Computed values

At the evGW0 from r2SCAN level, orthorhombic SnGe3O8 [Immm] shows an evGW0 direct band gap of 4.05 eV.

At the Boltzmann equation in r2SCAN level, MgPt3O6 [Cmmm] (temperature: 300) shows a Tr(κL)/3 at 300 K from DFT (r2SCAN) and the Boltzmann transport equation of 31.08 W/mK, a lattice contribution to the thermal conductivity along the least conducting axis at 300 K, calculated by solving the BTE with the r²SCAN functional of 23.05 W/mK, a r2SCAN Boltzmann-transport lattice thermal conductivity anisotropy (highest/lowest direction) at 300 K of 1.72, a mean relative phonon linewidth at 300 K (BTE, r2SCAN) of 0.94 % and a coherence fraction κC/(κP + κC) at 300 K from r2SCAN BTE calculations of 0.59 %.

According to r2SCAN+rVV10, the (0001) surface plane of rhombohedral LaBi2Te4I [R3m] (alternative slab cut) has an E_surf of 0.16 J/m2.

According to r2SCAN meta-GGA, rutile HfO2 [P42/mnm] has a shear elastic modulus of 109 GPa and an E-modulus of 281 GPa. In the lab, HfO2 (P21/c) shows a shear modulus of 109.2 GPa (powder, sonic resonance at room temperature). In the lab, HfO2 (monoclinic, P21/c) shows a Young's modulus of 240 GPa (298 K).